Simulation summary

formula & symmetry & theory & result & experimental value \\
\hline
Na$_2$Sb$_5$O$_{12}$ & R3, no. 146 & r2SCAN & smallest eigenvalue of the plasma frequency tensor 0.15 eV; intermediate-to-maximum principal plasma frequency ratio 1; flat-surface solar absorptance 86 %; visible light transmittance of a film 200 nm thick 36 %; plasmonic quality factor −ε$_1$/ε$_2$ at 555 nm 0.00; reflectance at 555 nm 10 % & - \\
tin sulfide (Sn$_2$S$_3$) & R-3m, no. 166 & vdW-DF-cx & atomic volume 23 Å³ per atom & Sn2S3 (Pnma): volume = 23.28 Å³/atom (diffraction) \\